Computed values

Compound & Symmetry & System & Functional & Volume per atom [Å3/atom] & experimental value \\
\hline
rutile GeO2 & P42/mnm & +1.6% uniaxial strain along [100] & PBEsol & 9.5 & unstrained GeO2 (P42/mnm): volume = 9.26 Å³/atom (diffraction) \\
CdZn4S5 & P3m1 & - & PET-OMat-S (machine-learned potential) & 21.3 & - \\
hexagonal Ta2MoN3 & P-6m2 & - & PBEsol & 10.4 & - \\
tetragonal CoNi2Si6 & I4/mmm & under an applied pressure of 3 GPa & CHGNet 0.3.0 (machine-learned potential) & 12.8 & - \\
PtCoO2 delafossite & - & - & PBE & 10.5 & - \\
rhombohedral TiBi2AlO6 & R3 & - & PET-OMat-S (machine-learned potential) & 12.2 & - \\
tetragonal BaAl2ZrO6 & P4/mmm & under an applied pressure of 5 GPa & PBE & 10.5 & - \\
ZrO2 & P42/nmc & +1% biaxial strain in the (001) plane & PBE & 11.7 & unstrained ZrO2 (P42/nmc): volume = 11.13 Å³/atom (diffraction) \\
orthorhombic ordered W0.75Mo0.25O3 & Amm2 & -1.2% [010] uniaxial strain & PET-MAD-S 1.6 (machine-learned potential) & 14.0 & - \\
trigonal neodymium oxyselenide (Nd2O2Se) & P-3m1 & - & PET-OMat-S+D3(BJ) (machine-learned potential) & 19.3 & volume = 19.12 Å³/atom (diffraction) \\
cubic cupric sulfide (CuS) & Fm-3m & - & LDA & 13.5 & CuS (P63/mmc): volume = 16.82 Å³/atom (55 K, diffraction) \\
cubic V6SiAs & Pm-3 & - & r2SCAN & 13.0 & - \\
ZrHfMoSi6 & P2 & - & PBEsol & 15.0 & - \\
GeSb2Te4 & R3m & - & optB88-vdW & 33.2 & - \\
tetragonal La3Si2F & P-4m2 & - & PET-MAD-S 1.6 (machine-learned potential) & 27.9 & - \\
ilmenite-type MnGeO3 & R-3 & - & rigid-ion Morse (force field) & 10.5 & MnGeO3 (Pbca): volume = 12.07 Å³/atom (diffraction) \\
hexagonal InGa2P3 & P63mc & - & PET-OMat-S+D3(BJ) (machine-learned potential) & 22.0 & - \\
tetragonal BaCaW2O8 & I-4 & - & LDA & 14.1 & - \\
cubic RbHgF3 & Pm-3m & +3% equibiaxial strain in (001) & PBE & 20.6 & unstrained RbHgF3 (Pm-3m): volume = 17.86 Å³/atom (diffraction) \\
tetragonal Pb2HfSnO6 & P4/m & -2.25% equibiaxial strain in (001) & SevenNet-0 (machine-learned potential) & 13.7 & - \\
tetragonal ordered CdSe0.8Te0.2 & I-4m2 & - & PBEsol+D3(BJ) & 28.4 & - \\
vacancy-ordered double perovskite cesium hexachlorotellurate & - & -1% equibiaxial strain in (001) & PBEsol & 31.2 & unstrained Cs2TeCl6 (Fm-3m): volume = 31.65 Å³/atom (diffraction) \\
GeBiSbTe4 & R3m & +2% biaxial strain in the (0001) plane & rVV10 & 34.0 & - \\
Co9Cu5 & P3m1 & -1.6% biaxial strain in the (0001) plane & MEAM (force field) & 11.2 & - \\